| compound | space group | system | functional | remark | result | experiment |
|---|---|---|---|---|---|---|
| Ti3Ru4Ni2Al3 | P-3m1, no. 164 | P-3m1 ordered phase, 33% dissimilar pairs | WC | - | net moment 0.0 μB/atom | - |
| Ti2InGa | P4/mmm | - | r2SCAN | - | density of states within about 0.2 eV of the Fermi level 0.641 states/eV per atom; mean Fermi velocity 3.708 10⁵ m/s; shear modulus (Hill average) 68.27 GPa; Young's modulus (Hill average) 171.0 GPa; elastic constant C11 208.9 GPa; elastic constant C12 64.46 GPa | - |
| Pd5AuC2 | C2, no. 5 | - | r2SCAN | - | volume 14 Å³/atom | - |
| MgNi6Ga | P4/mmm | on the lattice of MgPt6Ga | PBEsol | - | density of states within about 0.2 eV of the Fermi level 1.201 states/eV per atom; spin polarisation near the Fermi level -68.39 %; largest spin moment on one atom 0.465 μB | - |
| TiVSn2S8 | P2/m | +2% biaxial strain in the (001) plane | r²SCAN+D3(BJ) | - | lattice constant a 5.826 Å; lattice constant b 7.160 Å; lattice constant c 6.184 Å; density 3.817 g/cm³; mean distance to the nearest neighbour 2.446 Å; shortest distance from S to its first shell of neighbours 2.405 Å | - |
| Nb3Si2 | P4/mbm | at 15 GPa | PBEsol | - | volume 15 Å³/atom | - |
| Al4V3C6 | R-3m, no. 166 | - | PBEsol | - | energy of formation -0.1 eV/atom | - |
| Sr4CrFeO6 | C2/m, no. 12 | - | vdW-DF2 | - | net moment 0.2 μB/atom | - |
| alpha-PbO2 | Pbcn, no. 60 | [100] axis strained by -2.4%, remaining dimensions unchanged | LDA | doubtful: it relaxed to a cell whose proportions differ from the given one's by over 8% | computed band gap 0.0 eV | unstrained PbO2 (β, P42/mnm): optical gap = 1.7 eV |
| Li2MgC2O6 | R-3, no. 148 | - | PBEsol | - | lowest optical phonon at the zone centre (negative if imaginary) 118.9 cm⁻¹ | - |
| coronene (C24H12) | - | at 4 gigapascals | rVV10 | - | computed smallest direct gap 2.236 eV | C24H12 (P21/c): optical gap = 2.8 eV (film, 100 nm, electron energy-loss spectroscopy) |
| LiAg2BiCl6 | R3, no. 146 | - | r²SCAN-L | - | computed band gap 3.2 eV | - |
| Zr3Ru | Pm-3n, no. 223 | - | HSE06 | doubtful: it includes the strain energy of another functional's geometry | energy of formation -0.1 eV/atom | - |
| W4NiGaS8 | F-43m, no. 216 | - | optB86b-vdW | - | computed band gap 0.0 eV | - |
| CO2 | P42/mnm, no. 136 | at 2 gigapascals | revTPSS | - | computed band gap 7.0 eV | - |
| HfV2NiSi2 | R-3m, no. 166 | - | SevenNet-l3i5 (machine-learned potential) | doubtful: it relaxed to a cell whose proportions differ from the given one's by over 8% | volume 16 Å³/atom | - |
| LaV2 | P6/mmm, no. 191 | - | PBEsol+U | not the ground state; doubtful | volume 20 Å³/atom | - |
| RuP | Immm, no. 71 | - | HSE06 | - | density of states within about 0.2 eV of the Fermi level 0.261 states/eV per atom; mean Fermi velocity 7.022 10⁵ m/s; shear modulus (Hill average) 37.89 GPa; Young's modulus (Hill average) 108.0 GPa; Poisson's ratio (Hill average) 0.425; longitudinal speed of sound in a polycrystal 5.958 km/s | - |
| Cu2ZnSnS4 | Ama2, no. 40 | - | PBEsol | - | density of states within about 0.4 eV of the Fermi level 0.304 states/eV per atom | - |
| ThPb | R-3m, no. 166 | - | HSE06 | doubtful | density of states within about 0.2 eV of the Fermi level 0.655 states/eV per atom; mean Fermi velocity 6.151 10⁵ m/s | - |
| Al2Si2O7 | P21/c | - | MACE-MPA-0 (machine-learned potential) | - | bulk modulus 135 GPa | - |
| Cs3RbBr4 | Im-3m, no. 229 | - | PBEsol | - | density 4.464 g/cm³; mean distance to the nearest neighbour 3.648 Å; lattice constant a 8.425 Å; mean distance from the Br site to its 8 nearest neighbours 3.648 Å | - |
| Lu2RuIr | Fm-3m, no. 225 | - | r2SCAN | - | bulk modulus 150 GPa | - |
| C8H10N2O6 | P1, no. 1 | - | rVV10 | doubtful | mean electron mass 4.93 m_e | - |